Simulation summary

1. HfTi2VO8 (Pmmm), -1% uniaxial strain along [001]: GGA-PBEsol density of states within about 0.4 eV of the Fermi energy 0.234 states/eV per atom, spin polarization ratio near the Fermi energy 92.68 %, largest atomic spin magnetic moment 0.995 μB, strain energy per atom 1.473 meV atom⁻¹, axial stress under uniaxial loading (tensile positive) -4.175 GPa
2. L21 AuCuZn₂, ε_[111] = -2%, uniaxial: SevenNet-l3i5 (machine-learned potential) volume per atom 14.7 Å^3/atom; vs experiment: unstrained AuCuZn2 (Fm-3m): volume = 14.26 Å³/atom (diffraction)
3. ZrSiO₄ (F4̄3m): HSE calculated VBM–CBM gap 6.42 eV; vs experiment: ZrSiO4 (amorphous): band gap = 6.0 eV
4. ordered InSe₀.₅S₀.₅ (P6̄m2), (0001) biaxial strain, ε = +2%: SevenNet-l3i5+D3(BJ) (machine-learned potential) volume per atom 28.8 Å^3/atom
5. GaAlAsSb (P3m1): PET-MAD-S 1.6 (machine-learned potential) incompressibility 59 GPa
6. Ta₃Se₄S₂, freestanding sheet: r²SCAN work function 4.87 eV
7. WPt₆Al₆ (Cm), (001) biaxial strain, ε = -2%: GGA-PBEsol density of states within about 0.4 eV of the Fermi energy 0.421 states/eV per atom, strain energy per atom 8.756 meV atom⁻¹, ⟨σ∥⟩ (tension positive) -2.999 GPa
8. Y₂CoIn₈ (P4/mmm): DFT-LDA (remark: doubtful: it includes the strain energy of another functional's geometry) ΔHf -0.38 eV atom⁻¹
9. ordered NbAs₀.₂₅P₀.₇₅ (C2), -3% biaxial strain in (001), no Poisson relaxation: DFT-LDA calculated VBM–CBM gap 0.00 eV
10. ordered In₀.₄Ga₀.₆P (R3m): DFT-LDA (remark: doubtful: it includes the strain energy of another functional's geometry) ΔHf -0.29 eV atom⁻¹
11. ScTaO₄ (Pnc2): GGA-PBEsol calculated VBM–CBM gap 3.61 eV
12. Ag₃In₄Bi (Pm): PET-OMat-S (machine-learned potential) (remark: without LO-TO splitting) highest Γ-point phonon frequency 139 1/cm
13. MnFe₄Co₂ (Fmm2), (001) biaxial strain, ε = +1.6%: MEAM (force field) volume per atom 11.9 Å^3/atom
14. MnPbS2 (C2/m): PET-OMat-S (machine-learned potential) Hill shear modulus 27.05 GPa, E_VRH 70.73 GPa, largest normal-mode wavenumber at the simulation cell's Brillouin-zone center 255.4 1/cm, Voigt-Reuss-Hill Poisson ratio ν_VRH 0.307, polycrystalline longitudinal sound velocity 3.962 km/s, isotropic aggregate VS 2.090 km/s
15. Ba2TiMoO6 (P4/mmm): PET-OMAD-S (machine-learned potential) Hill shear modulus 100.2 GPa, E_VRH 253.5 GPa, single-crystal elastic constant C11 324.6 GPa, single-crystal elastic constant C12 110.4 GPa, single-crystal elastic constant C13 111.7 GPa, single-crystal elastic constant C33 304.2 GPa
16. α-FeSi₂, +1.5% strain along the [100] axis, no transverse cell relaxation: PET-OMat-S (machine-learned potential) strain energy per atom 2.545 meV atom⁻¹, axial stress under uniaxial loading (tensile positive) 4.277 GPa
17. CuI (P3m1), (0001) biaxial strain, ε = -2%: PBE+D3 directionally averaged hole effective mass (harmonic mean) 0.668 m_e; vs experiment: unstrained CuI (γ, F-43m): hole mass = 1.4 m_e
18. Sn₃SSe₅, freestanding sheet, strained +1% along both in-plane axes: HSE03 (remark: doubtful) valence band maximum below the vacuum level 6.54 eV
19. CdMnSSe (R3m), (0001) biaxial strain, ε = -1%: GGA-PBEsol calculated VBM–CBM gap 0.00 eV
20. SrCaZr₂O₆ (P4/mmm): PBE+U volume per atom 14.4 Å^3/atom
21. V₂NbN₃ (P3̄m1): PET-OMat-S (machine-learned potential) ΔHf -0.98 eV atom⁻¹
22. HfTa₂NbC₄ (Cm): r²SCAN+rVV10 (remark: doubtful: it includes the strain energy of another functional's geometry) ΔHf -0.84 eV atom⁻¹
23. Hg₂ZnTe₃ (C2), ε_[100] = -0.5%, uniaxial: DFT-LDA (remark: doubtful) directionally averaged hole effective mass (harmonic mean) 0.503 m_e
24. Zr₄Nb₂CN₅ (P3̄m1): r²SCAN volume per atom 11.7 Å^3/atom
25. MoGePt (I4mm): GGA-PBEsol crystal density 13.27 g/cc, avg. NN distance rNN 2.723 Å, lattice constant a 2.805 Å, unit-cell parameter c 11.56 Å
26. ordered Hf₀.₅Ti₀.₅N (P4/mmm), +1% biaxial strain in (100), no Poisson relaxation: GGA-PBEsol avg. NN distance rNN 2.200 Å, min. Ti–1NN distance 2.200 Å, maximum first-shell bond length around titanium 2.206 Å
27. beta-Si3N4 (P63/m), +0.75% biaxial strain in the (0001) plane: GFN1-xTB (tight binding) volume per atom 11.4 Å^3/atom; vs experiment: unstrained Si3N4 (P63/m): volume = 10.40 Å³/atom (295 K, diffraction)
28. ordered Cd₀.₂₅Zn₀.₇₅ (Pmm2), ε_[010] = +1.6%, uniaxial: GGA-PBEsol (remark: doubtful: it relaxed to a cell whose proportions differ from the given one's by over 8%) strain energy per atom 0.295 meV atom⁻¹, axial stress under uniaxial loading (tensile positive) 0.279 GPa
29. Al2SiO5 (Cmcm): GGA-PBE energy relative to the P1̄ phase 92.19 meV atom⁻¹
30. ordered Zn₀.₅Cd₀.₅O (P4/mmm): GGA-PBE (remark: doubtful) density of states within about 0.2 eV of the Fermi energy 0.046 states/eV per atom
31. NiGa₂S₄ (C2/m): TPSS largest atomic spin magnetic moment 1.225 μB
32. CoNiSi₄ (P4/mmm): PET-MAD-S 1.6 (machine-learned potential) volume per atom 12.6 Å^3/atom